Simulation summary

ZrIrP₂ in P4/nmm
functional: SevenNet-0 (machine-learned potential)
cell volume per atom: 16 Å³/atom

PbTe in Cmcm
functional: rev-vdW-DF2
cell volume per atom: 34 Å³/atom
measured: PbTe (Fm-3m): volume 33.60 Å³/atom (diffraction)

Sc4InN5 in Immm, +2.4% uniaxial strain along [001]
functional: DFT (LDA)
cell volume per atom: 11 Å³/atom

Ga5N2P2As in I-4m2
functional: DFT-PBEsol
cell volume per atom: 17 Å³/atom

Zr₃HfSe₈ in C2/m
functional: DFT-PBEsol
cell volume per atom: 25 Å³/atom

1T-HfSe₂
functional: rev-vdW-DF2
cell volume per atom: 25 Å³/atom

NbMoCo6 in P-6m2, at 2.5 GPa
functional: DFT-PBEsol
cell volume per atom: 11 Å³/atom

NaCoF4 in Cmmm, -1.5% biaxial strain in the (001) plane
functional: DFT-PBEsol
cell volume per atom: 13 Å³/atom